Simulation summary

aluminum telluride (Al₂Te₃) (space group Cc, monoclinic) / GGA-PBEsol / average volume per atom: 31.3 A^3/atom
cadmium oxide (CdO), 2D sheet / DFT-LDA (remark: doubtful) / vacuum work function: 4.84 eV
Ti₃Ta₃Al₂C₄ (space group P3m1, trigonal), biaxially strained by -1% in the (101̄0) plane / GGA-PBEsol / average volume per atom: 12.5 A^3/atom
Ag2O (space group Fm-3m), on the lattice of Na2O / HSE / theoretical E_g: 0.00 eV [experiment: unstrained Ag2O (Pn-3m): band gap 1.2 eV (300 K)]
C15b Laves phase MgCu₄Sn, uniaxial strain ∥ [110]: +1.5%, transverse dimensions constant / BLYP / theoretical E_g: 0.00 eV
ordered Zn₀.₅Hg₀.₅Se₀.₅Te₀.₅ (space group P3m1, trigonal) / GGA-PBEsol / density: 6.910 g/cm^3 / mean nearest-neighbour distance: 2.547 Å / unit-cell edge length a: 4.309 Å / c-axis length: 7.060 Å / average of the 4 shortest interatomic distances from the Zn site: 2.586 Å
MoTiSe3Te (space group P21/m), +1% uniaxial strain along [100], other dimensions held / r2SCAN+rVV10 / mean density of states in a window of roughly ±0.4 eV centred on E_F: 0.297 states/eV per atom
ordered Hg₀.₅Zn₀.₅Te (space group P3m1, trigonal) / GGA-PBE (remark: without LO-TO splitting) / highest optical phonon frequency at Γ: 167 cm⁻¹
Ru₉Pt (space group P6̄m2, hexagonal), biaxially strained by -1.5% in the (101̄0) plane / GGA-PBE / mean density of states in a window of roughly ±0.2 eV centred on E_F: 0.839 states/eV per atom
ordered CuGa₀.₅Al₀.₅O₂ (space group P3̄m1, trigonal) / AM05 / average volume per atom: 10.5 A^3/atom
Na2TaNbO6 (space group Fm-3m), +2% uniaxial strain along [110], other dimensions held / HSE06@PBE / theoretical direct gap E_g,dir: 3.716 eV
HfSn₂SiO₈ (space group Cmmm, orthorhombic), biaxially strained by -1.5% in the (001) plane / revTPSS / reciprocal of the direction-averaged inverse hole effective mass: 1.757 m₀ / E_strained − E_unstrained: 6.798 meV/atom / average in-plane stress (tensile positive): -5.776 GPa
YScAlN3 (space group P3m1), +1.5% biaxial strain in the (0001) plane / GGA-PBEsol / wavenumber of the lowest-lying optical phonon at the Brillouin zone centre (negative if imaginary): 143.9 cm⁻¹
Be₃Cu (space group C2/m, monoclinic) / DFT-LDA / average volume per atom: 8.4 A^3/atom
Sc3Al2N5 (space group I4/mmm) / revPBE (remark: doubtful: it includes the strain energy of another functional's geometry) / ΔE_f: -1.54 eV atom⁻¹
simple cubic bismuth / PET-MAD-S 1.6 (machine-learned potential) / bulk modulus: 47 GPa [experiment: Bi (R-3m): bulk modulus 30.973 GPa (298 K, isothermal)]
ordered In₀.₇₅Ga₀.₂₅Te₀.₂₅Se₀.₇₅ (space group Cm, monoclinic), +2% uniaxial strain parallel to [001] / LAK / reciprocal of the direction-averaged inverse hole effective mass: 0.225 m₀
CdMnSe2 (space group Cm), +1.5% uniaxial strain along [001] / PET-OMat-S (machine-learned potential) / average volume per atom: 27.9 A^3/atom
3C-silicon carbide / r2SCAN+D4 (remark: doubtful: it includes the strain energy of another functional's geometry) / total energy with respect to the P3m1 structure: 0.29 meV/atom
TiSiC₂ (space group P3m1, trigonal), -1% uniaxial strain parallel to [0001] / GGA-PBE / ε(0): 19.4
GaAlSe₃ (space group Cm, monoclinic) / HSE06@PBE / theoretical direct gap E_g,dir: 1.639 eV
wurtzite InAs (space group P63mc) / GFN1-xTB (tight binding) / average volume per atom: 28.1 A^3/atom [experiment: InAs (F-43m): volume 27.79 Å³/atom (diffraction)]
GeSb₂S₄, 2D sheet / GGA-PBE (remark: doubtful) / ionization potential: 5.03 eV
ordered In₀.₅Ga₀.₂₅Al₀.₂₅As (space group Pmm2, orthorhombic), biaxially strained by -2.4% in the (100) plane, cell otherwise fixed / HSE / theoretical direct gap E_g,dir: 1.358 eV
Ta₂VC₃ (space group Immm, orthorhombic), biaxially strained by +1.5% in the (100) plane, cell otherwise fixed / DFT-LDA / mean density of states in a window of roughly ±0.2 eV centred on E_F: 0.433 states/eV per atom / average in-plane stress (tensile positive): 11.66 GPa
Ti2TaCo3 (space group Cm) / EAM (force field) / G_VRH: 44.14 GPa / isotropic Young's modulus in the Voigt–Reuss–Hill (VRH) scheme: 120.3 GPa / VRH Poisson's ratio: 0.363 / polycrystalline longitudinal elastic wave velocity v_l: 4.801 km s⁻¹ / polycrystalline transverse sound velocity: 2.229 km s⁻¹ / Debye temperature (elastic): 309.2 K
In6WO12 (space group R-3), -0.5% uniaxial strain along [1-100] / GGA-PBEsol / average volume per atom: 12.3 A^3/atom [experiment: unstrained In6WO12 (R-3): volume 12.19 Å³/atom (diffraction)]
molybdenum (Mo) (space group Fm3̄m, cubic) / GGA-PBE / average volume per atom: 16.1 A^3/atom [experiment: Mo (Im-3m): volume 15.58 Å³/atom (diffraction)]
InAlO₃ (space group R3m, rhombohedral) / PBE+D3(BJ) / electron band mass: 0.18 m₀
Pb₂Zn₃S₄Se (space group R3m, rhombohedral) / DFT-LDA (remark: doubtful: the gap is so narrow that the bands may be inverted) / reciprocal of the direction-averaged inverse hole effective mass: 0.790 m₀
rock salt zinc sulfide (space group Fm3̄m, cubic) / PET-MAD-S 1.6 (machine-learned potential) / ΔE_f: -0.71 eV atom⁻¹ [experiment: ZnS (phase not stated): formation enthalpy -201 kJ/mol (298 K)]
ordered Sn₀.₂₅Ge₀.₇₅Se (space group Pm, monoclinic), -1% uniaxial strain parallel to [100] / r²SCAN (remark: doubtful) / reciprocal of the direction-averaged inverse hole effective mass: 0.371 m₀